Calculated properties

- Ge2MgSb7Te14 (Pm), close pair: r²SCAN+rVV10 (remark: doubtful) interaction energy of the pair (negative for attraction) 0.230 eV
- SrZn2P2 (I4/mmm), Al substituting for Zn, 1 in 10: HSE06 calculated widest gap near the Fermi level 0.877 eV, calculated gap between filled and empty levels 0.000 eV [observed: undoped SrZn2P2 (P-3m1): band gap = 1.7 eV (powder, diffuse reflectance)]
- Fe₃Ge (iron germanide) (Pm-3m), As incorporated on the Ge sublattice, 1 of 8 replaced: PBEsol (remark: doubtful) net spin moment of the cell 49.21 μB
- Li₂MgTiO₄ (lithium magnesium titanium oxide) (I-4m2), (100) face, 6.0 Å thick layer: r2SCAN surface energy 1.0 J/m²
- 4H-BaRuO₃ (P6₃/mmc): r2SCAN lattice constant a 5.736 Å, lattice constant c 9.475 Å, density 7.046 g/cm³, mean distance to the nearest neighbour 2.171 Å, mean distance from Ba to its 12 nearest neighbours 2.894 Å [observed: a = 5.729, c = 9.5 Å (4H)]
- Pt-Au compound PtAu₃ (R-3m), (11-20) face, 4.3 Å thick layer: r2SCAN mean distance to the nearest neighbour 2.765 Å, distance between the film's outermost nuclei 2.820 Å, shortest distance between two atoms 2.510 Å
- LaCrB4 (Cmmm): r2SCAN volume 11 Å³ per atom
- Hf₂MoGe₂ (hafnium molybdenum germanide) (P4/mbm): PET-OMat-S (machine-learned potential) shear modulus (Hill average) 95.54 GPa, Young's modulus (Hill average) 238.2 GPa, elastic constant C11 279.7 GPa, elastic constant C12 127.0 GPa, elastic constant C13 92.57 GPa, elastic constant C33 236.9 GPa
- wurtzite-derived ZnSiN₂, Ru incorporated on the Zn sublattice, 25% Ru doping: PBE0 net spin moment of the cell 2 μB, largest spin moment on one atom 1.287 μB
- Ca₃Ir₂Ge₄ (calcium iridium germanide) (C2/m), Co incorporated on the Ir sublattice, 1 of 8 replaced: PBEsol+DMFT largest lasting moment of a d shell in the paramagnet 0.183 μB, largest instantaneous moment of a d shell 1.387 μB
- Mn3Rh2Pt (P-3m1): r2SCAN elastic constant C13 116.0 GPa, elastic constant C33 320.7 GPa, elastic constant C44 76.05 GPa, largest spin moment on one atom 3.968 μB, Poisson's ratio (Hill average) 0.301, longitudinal speed of sound in a polycrystal 5.173 km/s
- Ag2Cu4Al (R3m), (11-20) surface, 6.8 Å film: r2SCAN surface energy 1.2 J/m²
- A15 Nb₃Pt (Pm-3n), Cr incorporated on the Pt sublattice, 1 of 8 replaced: PBEsol substitution energy 1.5 eV
- SnPt₃Se₈ (tin platinum selenide) (C2/m), neutral missing Se atom (site 3 of 4), 24 atoms per supercell, pure elements as reference: vdW-DF-cx (remark: doubtful: it includes the strain energy of another functional's geometry) formation energy 2.3 eV
- Co-Pt-Ni compound CoPt₂Ni₄ (R3m): EAM (force field) elastic constant C44 57.73 GPa, Poisson's ratio (Hill average) 0.350, longitudinal speed of sound in a polycrystal 4.424 km/s, transverse speed of sound in a polycrystal 2.125 km/s, elastic Debye temperature 310.6 K
- Br1 Cl6 Cs2 Cu1 (I4/mmm): r2SCAN (remark: doubtful) hole mass (harmonic mean over directions) 0.686 m_e
- Rb4KI5 (I4/mmm): HSE06 formation energy -1.7 eV per atom
- Ba-Sr-Cu compound Ba₂Sr₂Cu (P4/mmm), neutral Sr-on-Ba antisite defect (14-fold site), 30 atoms per supercell, pure elements as reference: vdW-DF2 (remark: doubtful: it includes the strain energy of another functional's geometry) formation energy -0.1 eV
- Cd1 Pb4 Se3 Te2 (C2/m): HSE12 calculated band gap 1.1 eV
- K2MgZrSe2S2 (P2/m): PET-MAD-S 1.6 (machine-learned potential) bulk modulus 47 GPa
- Hf2NiSi3 (Fmmm), Sn substituting for Si (site 1 of 2), 1 in 18: r2SCAN lattice constant a 7.253 Å, lattice constant b 7.742 Å, lattice constant c 13.40 Å, mean distance from the doped site to its 3 nearest neighbours 2.404 Å, change in volume per atom 1.903 %
- KCN6O2 (P-1), P substituting for C, 1 in 4: HSE06 calculated widest gap near the Fermi level 1.630 eV, calculated gap between filled and empty levels 1.630 eV, net spin moment of the cell 1 μB, largest spin moment on one atom 0.159 μB
- LaPt4Ge12 (Im-3), neutral Ge interstitial, 34-atom cell: r2SCAN density of states within about 0.4 eV of the Fermi level 0.344 states/eV per atom
- Co-Pd compound Co₄Pd (R-3m), (10-11) face, 4.4 Å thick layer: r2SCAN net magnetic moment 1.6 μB per atom